Calculated properties

| Compound | Space group | Case | Theory | Volume [Å^3/atom] | measured |
|---|---|---|---|---|---|
| Lu2AsPO8 | I-4m2 | +1.6% biaxial strain in the (100) plane | PBEsol | 12 | - |
| Cs6OBr4 | R-3c | -2.25% biaxial strain in the (10-10) plane | SCAN | 42 | - |
| TaVW2 | Pmmm | - | PBEsol | 15 | - |
| SbAlP2 | Cm | - | PBEsol | 24 | - |
| fcc palladium | - | - | PBEsol | 15 | volume = 14.71 Å³/atom (diffraction) |
| NbMoCN | P3m1 | +2.4% biaxial strain in the (0001) plane | AM05 | 11 | - |
| Fe3NO4F3 | R3 | - | PBE+U | 16 | - |
| cubic perovskite CsHgF3 | Pm-3m | +1% biaxial strain in the (001) plane | PBE | 21 | unstrained CsHgF3 (Pm-3m): volume = 19.09 Å³/atom (diffraction) |
| LiCo3Fe3Ge4 | R3m | +1% biaxial strain in the (11-20) plane | PBE | 13 | - |
| cubic germanium monosulfide | Fm-3m | - | WC | 19 | GeS (Pnma): volume = 20.48 Å³/atom (diffraction) |
| TaWCrC | P-3m1 | -2.4% uniaxial strain along [0001] | LDA | 12 | - |
| CoCu | P63/mmc | +1.6% uniaxial strain along [1-100] | MACE-MPA-0 (machine-learned potential) | 12 | - |
| Ce2CoAgIn | Pmc21 | +2% biaxial strain in the (100) plane | PBE | 23 | - |
| MgCu3S2Se2 | P3m1 | - | LDA | 19 | - |
| Zn2Al5 | C2/m | -1.5% biaxial strain in the (001) plane | r²SCAN | 15 | - |
| Zr2VCo3Si3 | Amm2 | - | PET-OMat-S (machine-learned potential) | 14 | - |